Q: What does MACE-MPA-0 (machine-learned potential) give for a neutral O vacancy defect (Vac_O) in Ag₅SnPbO₆ (P312, trigonal) (26-atom supercell, elemental reference states)?
A: The formation energy E_f is 1.90 eV.

Q: What does GGA-PBEsol give for the (1 1 0) face of ordered RuGe₀.₅Si₀.₅ (P4/mmm, tetragonal) (4.2 Å thick)?
A: The density of states within about 0.2 eV of the Fermi energy is 0.892 states/eV per atom.

As measured, LiP5 (Pna21) has a = 10.439, b = 6.584, c = 6.545 Å (diffraction, on the paper's own axes).
Task: estimate the GGA-PBE result for LiP₅ (Pna2₁, orthorhombic).
Answer: lattice parameter along the a axis 10.50 Å, b lattice parameter 6.695 Å, unit-cell edge length c 6.616 Å, calculated density 2.310 g/cm3, mean nearest-neighbour (NN) spacing 2.263 Å and minimum atomic pair distance r_min 2.192 Å

Task: estimate the HSE result for the (0 1 0) face of Sc₂In₃AlN₆ (C2/m, monoclinic) (14.4 Å thick).
Answer: EA 3.09 eV

Q: What does GGA-PBE give for the (11-20) face of TiNbAlC (P-3m1, trigonal) (4.6 Å thick) (remark: doubtful: it includes the strain energy of another functional's geometry)?
A: The surface energy σ is 2.53 J/m².

Task: estimate the r²SCAN result for a neutral Ni antisite on the C site (Ni_C) in CaHfNi₂C₂ (P-4m2, tetragonal) (24-atom supercell, elemental reference states).
Answer: formation energy E_f 3.17 eV

Q: What does AM05 give for MgZnSnO₄ (Imma, orthorhombic)?
A: The average electron effective mass is 0.21 mₑ.

Experiment gives the (110) surface of AlSb (F-43m) an electron affinity of 3.65 eV (single crystal, (110) face, photoelectric threshold minus gap).
Q: What does HSE06@PBE give for the (1 1 0) face of zinc blende AlSb (8.8 Å thick)?
A: The EA is 3.81 eV.

Task: estimate the HSE result for a neutral O vacancy defect (Vac_O) (next to 4 Cr) in a sheet of Cr₃AlO₄Cl₄ (24-site supercell).
Answer: computed largest spacing between adjacent energy levels near the Fermi level 1.702 eV, computed E_LUMO − E_HOMO 1.702 eV, total magnetic moment per cell 18 Bohr magnetons and largest atomic spin magnetic moment 2.951 Bohr magnetons

Task: estimate the PET-OMAD-S (machine-learned potential) result for Ge₃SSeTe (Cm, monoclinic).
Answer: ΔHf -0.19 eV atom⁻¹

Task: estimate the GGA-PBEsol result for the (1 1 0) face of Al₃Sb₂P (Cmc2₁, orthorhombic) (12.5 Å thick).
Answer: VBM depth below vacuum 5.17 eV

Task: estimate the GGA-PBE result for the (1 1 0) face of thortveitite-type Cu₂P₂O₇ (5.2 Å thick).
Answer: mean nearest-neighbour (NN) spacing 1.616 Å, vertical distance between the film's topmost and bottommost nuclei 3.948 Å and minimum atomic pair distance r_min 1.542 Å

Task: estimate the GGA-PBE result for La incorporated on the Zr sublattice (La_Zr) in BaZrO₃ (I4/mcm, tetragonal) (substituted fraction x = 1/6).
Answer: lattice parameter along the a axis 6.024 Å, unit-cell edge length c 8.655 Å, average of the 6 shortest interatomic distances from the doping site 2.351 Å and change in average atomic volume 4.079 %

Task: estimate the PBE+D3(BJ) result for P incorporated on the Te sublattice (P_Te) (site 1 of 2) in ordered MoS₁.₅Te₀.₅ (P1, triclinic) (substituted fraction x = 1/4).
Answer: computed largest spacing between adjacent energy levels near the Fermi level 0.339 eV and computed E_LUMO − E_HOMO 0.000 eV

Q: What does LDA give for the (0 0 1) face of B1 InN (14.0 Å thick)?
A: The electron work function is 4.61 eV.

Task: estimate the revPBE result for the (0 0 1) face of rock salt HfN (11.3 Å thick).
Answer: density of states within about 0.2 eV of the Fermi energy 0.292 states/eV per atom

Task: estimate the r²SCAN result for AlGa3SbAs3 (R3m).
Answer: longitudinal sound speed in the polycrystalline material 4.993 km/s, polycrystalline transverse sound velocity 2.922 km/s and elastic-constant Debye temperature TD 333.0 K

Task: estimate the MACE-MPA-0 (machine-learned potential) result for the (1 1 0) face of Li₂AgSn (Fm-3m, cubic) (6.7 Å thick).
Answer: surface energy σ 0.59 J/m²

Q: What does HSE06@PBE give for the (11-20) face of ordered Sn₀.₅Ge₀.₅Se₀.₅Te₀.₅ (R3m, rhombohedral) (4.2 Å thick)?
A: The VBM depth below vacuum is 4.91 eV.

Q: What does HSE give for a sheet of 1T-HfS2 (P-3m1) (4 layers)?
A: The computed direct band gap is 2.760 eV.

Task: estimate the GGA-PBE result for the (11-20) surface of HfWN2 (P-6m2) (8.8 Å film) (remark: doubtful: it includes the strain energy of another functional's geometry).
Answer: surface energy σ 2.39 J/m²

Task: estimate the r²SCAN result for the (11-20) face of ordered Ga₀.₅Al₀.₅Sb (R3m, rhombohedral) (4.4 Å thick).
Answer: computed direct band gap 1.630 eV

Task: estimate the GGA-PBE result for the (0 0 1) face of GeO₂ (P4₃2₁2, tetragonal) (7.3 Å thick).
Answer: mean nearest-neighbour (NN) spacing 1.743 Å, vertical distance between the film's topmost and bottommost nuclei 6.883 Å and minimum atomic pair distance r_min 1.661 Å

Task: estimate the HSE06@PBE result for the (1 0 0) face of Zn₂CdS₃ (Cmc2₁, orthorhombic) (5.9 Å thick).
Answer: VBM depth below vacuum 7.18 eV